First-principles data

1. CsNbS2 (P-6m2): MACE-MPA-0+D3(BJ) (machine-learned potential) volume 22 Å³/atom
2. InSnS3 (P-31m): BEEF-vdW volume 27 Å³/atom
3. InAl3P4 (Pmm2): r²SCAN volume 22 Å³/atom
4. 3R-molybdenum diselenide, (0001) biaxial strain, ε = -1.2%: CHGNet 0.3.0+D3(BJ) (machine-learned potential) volume 20 Å³/atom
5. MgCu4S3Te2 (R3m): HSEsol volume 21 Å³/atom
6. BaZrAs2O8 (P-3): GGA-PBEsol volume 16 Å³/atom
7. ordered Si0.5Ge0.5 (P-6m2): PET-MAD-S 1.6 (machine-learned potential) volume 21 Å³/atom
8. Ga2AlBSb4 (P3m1), (0001) biaxial strain, ε = -1%: rev-vdW-DF2 volume 27 Å³/atom
9. NiSc (Pm-3m): BEEF-vdW volume 16 Å³/atom; vs measured: volume 15.94 Å³/atom (diffraction)
10. CaLiAs (I4/mmm): optB86b-vdW volume 22 Å³/atom
11. ZrSn2S5Se (P3m1): sX-LDA volume 23 Å³/atom
12. YInCu2O4 (R-3m), (1,1) superlattice: r²SCAN volume 15 Å³/atom
13. Mg4ScAg (P4/mmm): r2SCAN+rVV10 volume 21 Å³/atom
14. ordered Na0.5Li1.5BeTeS (Cm): r2SCAN+rVV10 volume 19 Å³/atom
15. ordered Ba0.5Ca0.5Ag2S2 (C2/m): DFT-LDA volume 21 Å³/atom
16. rock-salt TaC (Fm-3m): HSE03+SOC volume 11 Å³/atom; vs measured: volume 11.04 Å³/atom (diffraction)
17. TaIr3 (P63/mmc): MACE-MPA-0 (machine-learned potential) volume 15 Å³/atom; vs measured: TaIr3 (Pm-3m): volume 14.67 Å³/atom (diffraction)
18. Ga4Al2N4SbP (Cm): GGA-PBEsol volume 14 Å³/atom
19. InHgBi2As2 (Pm): SOGGA volume 26 Å³/atom
20. ZrSi3C4 (P-4m2): mBEEF volume 12 Å³/atom
21. infinite-layer SrCuO2, uniaxial strain ε = +0.75% along [100]: r²SCAN volume 13 Å³/atom
22. Ag2ZrCl6 (R-3), (0001) biaxial strain, ε = +1%: HSE06+D3(BJ) volume 24 Å³/atom
23. ordered Ge0.6Sn0.4Se0.8Te0.2 (R3m): r²SCAN volume 26 Å³/atom
24. In2Al5As4Bi3 (R3m), +1.6% uniaxial strain along [1-100]: HSE volume 28 Å³/atom
25. Hg3NI3 (Pm): DFT-LDA volume 29 Å³/atom
26. Sr2PtPd3 (R-3m): r2SCAN+SOC volume 20 Å³/atom
27. Sc2Si3 (Fdd2): GGA-PBEsol volume 16 Å³/atom
28. TaWMoP3 (Cm): r²SCAN volume 15 Å³/atom
29. V2CN (P-6m2): GGA-PBEsol volume 10 Å³/atom
30. In2AuAg (Fm-3m): r2SCAN+SOC volume 21 Å³/atom
31. Ta2Se (P4/nmm): SCAN+rVV10 volume 19 Å³/atom; vs measured: volume 18.67 Å³/atom (diffraction)
32. aluminium vanadate (AlVO4) (F-43m), (001) biaxial strain, ε = +1%: BLYP+U volume 22 Å³/atom